Simulation summary

At the PBE level, GeSi2N4 (Pm) shows a lattice constant a of 7.803 angstrom, a length of lattice vector b of 2.986 angstrom and a unit-cell parameter c of 7.813 angstrom.

According to PBEsol, a neutral missing Ge atom (v_Ge) (next to 2 Ge and 2 Si) in triclinic Ge7Si5 (P1, No. 1) (cell size N_atoms = 36) has an average outward breathing displacement of the defect's nearest neighbours of -0.431 angstrom and a maximum atomic displacement in the host lattice of 0.682 angstrom.

At the vdW-DF-cx level, Cr (Im-3m) (remark: doubtful) shows a mean density of states in a window of roughly ±0.4 eV centred on E_F of 0.741 states/eV per atom.

According to PET-OMat-S (machine-learned potential), C40 tantalum disilicide(0001) (thickness t = 6.5 Å) has a surface energy γ of 1.97 J m-2.

At the rSCAN level, trigonal Ga2AlP2Sb (P3m1, No. 156) (remark: doubtful: so small a gap may close between the k-points) shows a computed bandgap energy of 0.03 eV.

According to PBEsol, thiogallate-type cadmium thioaluminate has a frequency of the highest optical mode at Γ in the computed cell of 445.5 1/cm.

According to MACE-MPA-0 (machine-learned potential), rhombohedral Y4Hf3SnO14 (R-3m, No. 166) has a Voigt–Reuss–Hill shear modulus of 98.24 GPa, a Young's modulus E in the Hill approximation of 249.5 GPa, an elastic stiffness c11 of 309.4 GPa, an elastic stiffness c12 of 114.2 GPa, an elastic stiffness c13 of 119.2 GPa and an elastic stiffness c33 of 302.2 GPa.

According to PBEsol, the (010) surface of Ni2GeSi (Pmc21) (5.7 Å film) has a work function of 4.24 eV.

At the PBE level, pyrite-type PtSb2 (Pa-3) shows a mean density of states in a window of roughly ±0.4 eV centred on E_F of 0.199 states/eV per atom.

At the PBEsol0 level, As substituting for S (7-fold site) in Cs2S3 (Cmc21) (8.33% As) (remark: doubtful) shows a computed widest DOS gap near the Fermi level E_F of 2.080 eV.

At the r²SCAN+D3(BJ)-ATM level, orthorhombic HfSnGeSiO8 (Imm2, No. 44) shows a bulk modulus of 233 GPa.

According to LDA, the (010) surface of PdNi3GeSi (P21/m) (3.8 Å film) has a surface energy γ of 2.31 J m-2.

At the PBEsol level, trigonal ordered GaP0.5As0.5(11-20) (P3m1, No. 156) (thickness t = 3.9 Å) shows an ionization energy of 5.66 eV.

According to LDA, a neutral missing C atom (v_C) in tetragonal CaC2 (calcium carbide) (I4/mmm, No. 139) (cell size N_atoms = 48) (remark: doubtful: the moment doesn't fit the electron count, so bands are partly filled on this k-mesh) has a computed widest DOS gap near the Fermi level E_F of 1.034 eV and a computed gap between the highest occupied and lowest unoccupied levels of 0.000 eV.

According to HSE06@PBE, the (010) surface of MgZn2O3 (Imm2) (4.8 Å film) has a computed bandgap energy of 3.56 eV. Experimentally, MgZn2O3 (alloy, P63mc) has a band gap of 3.99 eV (film, optical transmission).

According to PBEsol, galena (lead sulfide) has a lattice constant a of 5.903 angstrom, a calculated density of 7.726 g/cc, an average distance from each atom to its closest neighbor of 2.951 angstrom and a S–neighbour distance averaged over the 6 closest atoms of 2.951 angstrom. In the lab, PbS (Fm-3m) shows a = 5.94 Å (cubic) and a density of 7.5 g/cm³ (cubic).